Sn [P43212] was studied in r2SCAN+rVV10, where its magnetic moment equals 0.00 μB/atom.
Ta2Co2GaSb(001) surface [Pmc21, No. 26] was studied in r2SCAN+rVV10, where its surface energy equals 1.85 J/m2.
Within r2SCAN meta-GGA, Li3Al2SbTe2Br2 [I-4m2, No. 119] is found to have an electronic permittivity by r2SCAN of 4.95.
Within r2SCAN meta-GGA, ScZrW3C5 [P3m1] is found to have a density of 11.22 g/cm³, an energy above competing phases of 38 meV/atom, a cohesive energy of 7.59 eV/atom and a states at Fermi level of 0.37 per eV per atom.
Within B3LYP, Sr13YCu27PdO28 [P1, No. 1] is found to have a magnetic moment of 0.00 μB/atom.
Sc2HfN3 [P4/nmm, No. 129] was studied in LAK, where its density equals 7.37 g/cm³ and its states at Fermi level equals 0.16 per eV per atom.
Within r2SCAN meta-GGA, the (110) surface of Al(SO4)F [P-1] is found to have a surface energy of 0.60 J/m2.
The (0001) surface of Ta7Nb12N20 [P-6m2] was studied in DFT (PBEsol), where its surface energy equals 1.40 J/m2.
Within r2SCAN meta-GGA, Ag3BiAl4O12 [Im-3, No. 204] is found to have a shear modulus of 134 GPa and a Young's modulus of 332 GPa.
Within r2SCAN meta-GGA, Pd5RhTe4 [P1, No. 1] is found to have a formation energy of -0.37 eV/atom.
In the lab, PtSn4 (orthorhombic PtSn4, Ccce) shows a work function of 4.7 eV (film, (010) face, photoemission secondary electron cut-off). PtSn4(10-12) surface [P3121, No. 152] was studied in r2SCAN meta-GGA, where its work function equals 4.39 eV.
Within r2SCAN meta-GGA, IrPt3Ge4 [P21/m, No. 11] is found to have a volume of 16.1 Å³/atom.
Within the study of a defect (r2SCAN, against HSE06's band edges, with one trapped carrier's self-interaction removed), the point defect Ca_Y in Y2ScIrO6 [P21/c, No. 14] is found to have a defect's formation energy in mid-gap, under the growth that favours it of -1.18 eV.
Ca4Rh7As6 [Im-3m, No. 229] was studied in r2SCAN meta-GGA, where its theoretical band gap equals 0.00 eV.
Within HSE06 hybrid DFT, BaSe3S4 [P3, No. 143] is found to have a theoretical least direct gap of 2.27 eV.
Within r2SCAN+rVV10, the (010) surface of Pb2PtSn3O12 [P2/c] is found to have an ionization potential of 6.73 eV.
Within r2SCAN meta-GGA, Mg15PtTi16O48 [P1, No. 1] is found to have a shear modulus of 82 GPa and a Young's modulus of 212 GPa.
Within r2SCAN meta-GGA, WNi2P4(10-12) surface [P-6m2, No. 187] (NM calculation) is found to have a surface energy of 1.17 J/m2.
Li3Ga2N3 [R-3m, No. 166] was studied in HSE06 hybrid DFT, where its theoretical least direct gap equals 2.76 eV, its theoretical band gap with spin-orbit coupling equals 2.75 eV, its density equals 4.40 g/cm³ and its energy above competing phases equals 94 meV/atom.
Within r2SCAN+rVV10, KSr2Nb3Ru8Sn5 [P4/mmm, No. 123] is found to have a density of 7.62 g/cm³, an energy above competing phases of 20 meV/atom, a cohesive energy of 5.44 eV/atom and a states at Fermi level of 0.18 per eV per atom.
Cs2GaTaSe5 [C2] (elements: metals) was studied in r2SCAN+rVV10, where its energy of the cheapest swap of two unlike atoms equals 1.64 eV.
Within r2SCAN+rVV10, CsZn4Al5Te12 [P1, No. 1] is found to have a density of 4.94 g/cm³, an energy above competing phases of -11 meV/atom and a cohesive energy of 3.20 eV/atom.
BaRhSb [P213] was studied in r2SCAN meta-GGA, where its magnetic moment equals 0.00 μB/atom.
Within r2SCAN+U+rVV10, chromium oxytrifluoride (CrOF3) [P41, No. 76] is found to have a largest atomic moment of 0.89 μB, a magnetisation of 0.20 T and a lead of parallel spins over the best other order of 2 meV per magnetic atom.
Within r2SCAN meta-GGA, CuTiS2 [R3m, No. 160] (NM calculation) is found to have a formation energy of -1.11 eV/atom.
Within r2SCAN meta-GGA, LaPd4Te2 [P42/mnm, No. 136] is found to have a density of 9.59 g/cm³, an energy above competing phases of -22 meV/atom, a cohesive energy of 4.36 eV/atom and a states at Fermi level of 0.55 per eV per atom.
Co2Ni7 [P-31m, No. 162] was studied in r2SCAN meta-GGA (remark: 66% if the elements aren't told apart), where its share of the equilibrium shape on its main form of face equals 44 %.
Within r2SCAN+rVV10, WTeS [Cmc21, No. 36] is found to have a volume of 21.8 Å³/atom.
Within a photovoltaic cell's simulation (drift-diffusion, with HSE06's gap and AMSET on r2SCAN's bands), In12AlP13 [R3, No. 146] (light: sun, lifetime: 1, gap: HSE06, bands: semilocal) is found to have a cell efficiency in sunlight of 19.2 %, an open-circuit voltage in sunlight of 0.89 V, a short-circuit current per watt in sunlight of 267 mA/W and a fill factor in sunlight of 80 %.
Within HSE06 hybrid DFT, Ga2GeTe2 [P-3m1, No. 164] is found to have a theoretical band gap of 0.82 eV.
In experiments on MgO (Fm-3m), the mean surface energy is 1.2 J/m² (298 K). Within r2SCAN meta-GGA, the (0001) surface of h-MgO [P63/mmc] is found to have a surface energy of 0.96 J/m2.
Within r2SCAN+rVV10, barium ozonide (BaO6) [C2/m, No. 12] is found to have a density of 3.79 g/cm³ and a cohesive energy of 3.60 eV/atom.